Computed values

trigonal GaAl2Sb3 [P3m1] was studied in PBE, where its volume equals 30.3 Å³/atom. rock-salt HgTe [Fm-3m] was studied in LDA, where its volume equals 26.4 Å³/atom. Experiment gives HgTe (F-43m) a volume of 33.85 Å³/atom (diffraction). Within SevenNet-0 (machine-learned potential), tetragonal MoTiTe4 [P4/mmm] (-0.75% (001) biaxial strain) is found to have a volume of 25.5 Å³/atom. Within r2SCAN, cubic CaLaTi2O6 [Fm-3m] (P = 6 GPa) is found to have a volume of 11.5 Å³/atom.